Calculated properties

niobium gallium carbide (Nb2GaC) (R3m) by PBEsol+DMFT -> largest paramagnetic-state d-shell local moment at long times 0.089 Bohr magnetons, largest unscreened (instantaneous) d-shell local moment 1.694 Bohr magnetons, effective mass enhancement 1.079
yttrium hafnium phosphide (Y2HfP3) (I4/mmm) by PBEsol (remark: doubtful: it relaxed to a cell whose proportions differ from the given one's by over 8%) -> density of electronic states g(E) within roughly 0.4 eV on either side of the Fermi level 0.254 states/eV per atom, Γ-point frequency of the computational cell's topmost phonon branch 341.6 cm^-1
intermetallic AgCuIn (I4mm), -4.5% equibiaxial strain in (100), other strain components zero by PBEsol -> density of electronic states g(E) within roughly 0.2 eV on either side of the Fermi level 0.231 states/eV per atom, mean Fermi velocity ⟨vF⟩ 12.19 10⁵ m/s, energy relative to the unstrained structure 52.47 meV per atom, mean in-plane normal stress in the tension-positive convention -12.95 GPa
iron nickel magnesium nitride (FeNi2MgN) (P4/mmm) by HSE06 -> E_form -0.21 eV atom⁻¹
tungsten iridium oxide (WIrO4) (Cmmm) by r²SCAN -> average volume per atom 11.0 Å^3/atom
Al3AsNP (P3m1), +1% [1-100] uniaxial strain by CAM-B3LYP -> average volume per atom 17.6 Å^3/atom
chalcopyrite CuGaS2, +0.75% biaxial strain parallel to (001) by HSE06 -> calculated minimum direct energy gap 2.120 eV, energy relative to the unstrained structure 0.640 meV per atom, mean in-plane normal stress in the tension-positive convention 0.710 GPa; vs experimental value: CuGaS2 (I-42d): band gap 2.53 eV (with an exciton binding energy of 29 meV added, extrapolated to 0 K, by photoluminescence, on a single crystal)
AsCdGeSb (Cc) by r²SCAN -> average volume per atom 28.3 Å^3/atom
HSe2Ta (R3m) by rVV10 -> C13 13.00 GPa, C33 49.82 GPa, C44 11.12 GPa, polycrystalline Poisson's ratio ν (Hill average) 0.260
scandium bismuth sulfide (ScBiS) (P4/nmm) by PET-OMat-S (machine-learned potential) -> average volume per atom 24.0 Å^3/atom
Ti4TaV3Mn2 (Amm2), +2% uniaxial strain along [100] by PBEsol -> average volume per atom 14.2 Å^3/atom
ReS2Te2Ti (P3m1) by rVV10 -> bulk modulus K 42 GPa